Computed values

Compound; Space group; System; Theory; Remark; Result; experiment
wurtzite GaN; P63mc; +0.8% biaxial strain in the (11-20) plane; DFT (PBEsol); without LO-TO splitting; highest optical phonon frequency at Γ 668 cm⁻¹; unstrained GaN (P63mc): highest zone-centre phonon 692 cm⁻¹ (300 K, inelastic x-ray scattering)
BaHgO₂; R3̄m, no. 166; -; PBE0@PBE; -; computed lowest direct band-gap energy E_dir 4.919 eV; -
bcc Ta; -; -; PET-OMAD-S (machine-learned potential); -; "Hill shear modulus 25.75 GPa; Hill Young's modulus EH 73.69 GPa; elastic tensor component C11 205.3 GPa; elastic tensor component C12 163.4 GPa; elastic tensor component C44 29.54 GPa; frequency of the highest optical mode at Γ in the computed cell 167.2 cm⁻¹"; shear modulus 70 GPa, Young's modulus 186 GPa (wire), C11 260.23 GPa (cubic, single crystal, 298 K), C12 158 GPa (bcc, single crystal), C44 82.55 GPa (cubic, single crystal, 298 K)
Hf2ZrC3; P-3m1; -; DFT (PBEsol); -; "density of electronic states g(E) within roughly 0.2 eV on either side of the Fermi level 0.144 states/eV per atom; Drude plasma energy ħω_p averaged over directions 3.397 eV; basal-plane Drude plasma energy ħω_p 3.386 eV; Drude ħω_p (c-axis component) 3.420 eV; ρ0λ averaged over transport directions 28.70 10⁻¹⁶ Ω m²; basal-plane resistivity scaling figure of merit (ρ0λ) 28.89 10⁻¹⁶ Ω m²"; -
Ca2MgWO6; Fm-3m; -; r2SCAN meta-GGA; -; cell volume per atom 11.8 Å3/atom; Ca2MgWO6 (P21/c): volume 11.60 Å³/atom (293 K, diffraction)
antifluorite K₂S; -; under 3 GPa; PET-MAD-S 1.6 (machine-learned potential); -; "κl,avg (300 K) 7.606 W/mK; κl,avg (300 K, no isotope scattering) 7.668 W/mK"; -
HfNbC₂; P4/mmm, no. 123; superlattice with 1/1 periodicity; r2SCAN meta-GGA; -; resistivity ρ at 300 K 23.1 μΩ cm; -
fluorite-type BaF₂; -; -; LDA (VWN); -; computed lowest direct band-gap energy E_dir 6.716 eV; smallest direct gap 11.0 eV (far-UV reflectance)